Simulation summary

1. ZrRuSe in F-43m, on the lattice of ZrRuTe: DFT (r2SCAN) wavenumber of the lowest-lying optical phonon at the Brillouin zone centre (negative if imaginary) 125.5 cm⁻¹
2. NaLiCuPS4 in I-4, tetragonal, +1.6% biaxial strain in the (001) plane: DFT (r2SCAN) V/N 20 Å3/atom
3. CdSnPAs in R3m, rhombohedral: DFT (r2SCAN) (remark: metallic, and in good metals electrons carry most of the heat; the lattice part leaves out scattering by electrons, so may be too high) wavenumber of the lowest-lying optical phonon at the Brillouin zone centre (negative if imaginary) 47.81 cm⁻¹, mean κ_lat (T = 300 K) 11.22 W/(m·K), 300 K lattice thermal conductivity (LTC) transverse to the c axis 13.30 W/(m·K), lattice thermal conductivity κ_L along c at 300 K 7.075 W/(m·K), directionally averaged lattice thermal conductivity at 300 K without isotope scattering 11.55 W/(m·K)
4. SrZrPt2Zn2 in P-3m1, trigonal: PET-OMAD-S (machine-learned potential) VRH shear modulus G 25.52 GPa, Young's modulus (Voigt–Reuss–Hill average) 69.24 GPa, elastic stiffness coefficient c11 152.3 GPa, elastic stiffness coefficient c12 108.1 GPa, elastic stiffness coefficient c13 42.37 GPa, elastic stiffness coefficient c33 91.57 GPa
5. antifluorite sodium oxide: PET-OMAD-S (machine-learned potential) compression modulus 49 GPa [measured: bulk modulus = 55.6 GPa (synchrotron powder X-ray diffraction in a diamond anvil cell)]
6. Tl2BaCd2O4 in C2/m, monoclinic: hybrid DFT (HSE06) ⟨d_NN⟩ (Tl site, 5-fold coordination) 2.957 Å
7. MoZn2Al in P4/mmm, tetragonal: OFR2 formation energy -0.1 eV/atom
8. Cs2LaAgBr6 in Fm-3m: MACE-MPA-0 (machine-learned potential) (remark: without LO-TO splitting) highest-frequency Γ mode without LO–TO splitting 174 cm⁻¹
9. PbLa2SnO6 in R3, rhombohedral: MACE-MPA-0+D3(BJ) (machine-learned potential) elastic stiffness coefficient c44 36.70 GPa, ν_H 0.361, aggregate compressional wave velocity V_P 4.546 km s⁻¹, polycrystalline transverse sound velocity 2.120 km s⁻¹, Debye temperature from elastic constants 280.2 K
10. Na2AgSn in F-43m: DFT-LDA compression modulus 43 GPa
11. germanium monohydride in R-3m, rhombohedral: r2SCAN+D3(BJ) calculated lowest direct bandgap 1.247 eV
12. MoSeTe in R3m, rhombohedral: vdW-DF-cx elastic stiffness coefficient c33 49.19 GPa, elastic stiffness coefficient c44 22.27 GPa, ν_H 0.205
13. Sc2TiTe4 in Cmmm, orthorhombic, on the lattice of Sc2HfTe4: DFT (PBEsol) average DOS within approximately ±0.2 eV of the Fermi level 0.644 states/eV per atom, spin polarization P close to the Fermi level 44.42 %, maximum atom-resolved spin moment 0.820 μ_B
14. cubic vanadium carbide: TASK average DOS within approximately ±0.2 eV of the Fermi level 0.503 states/eV per atom, average v_F 5.217 10⁵ m/s
15. CdZn3STe3 in Amm2, orthorhombic: OFR2 effective mass of electrons 0.13 m0
16. RaMgPH in P3m1, trigonal: PET-MAD-S 1.6+D3(BJ) (machine-learned potential) wavenumber of the lowest-lying optical phonon at the Brillouin zone centre (negative if imaginary) 107.7 cm⁻¹
17. CdZn4S3Se2 in R3m, rhombohedral: DFT (PBEsol) (remark: doubtful) static dielectric constant 10
18. La2O2Te in P-3m1: RPA@r2SCAN (remark: doubtful: it includes the strain energy of another functional's geometry) formation energy -3.1 eV/atom
19. InAl3P2SbAs in Amm2, orthorhombic: PET-MAD-S 1.6 (machine-learned potential) V/N 24 Å3/atom
20. Fe5Al4Si in P4/mmm, tetragonal, -1.5% biaxial strain in the (110) plane: DFT (PBEsol) (remark: without LO-TO splitting) highest-frequency Γ mode without LO–TO splitting 391 cm⁻¹
21. Lu2ZrInO in P4/mmm, tetragonal: hybrid DFT (HSE06) average DOS within approximately ±0.2 eV of the Fermi level 0.521 states/eV per atom
22. dihafnium sulfide in P63/mmc, hexagonal: HSE12s+SOC (remark: doubtful) average DOS within approximately ±0.2 eV of the Fermi level 0.363 states/eV per atom
23. rock-salt zirconium nitride, -3% uniaxial strain along [111]: PET-OMAD-S (machine-learned potential) energy difference ΔE with respect to the unstrained lattice 8.695 meV per atom, uniaxial normal stress (compression negative) -7.653 GPa
24. La4SnSe3 in I4/mmm: rev-vdW-DF2 V/N 30 Å3/atom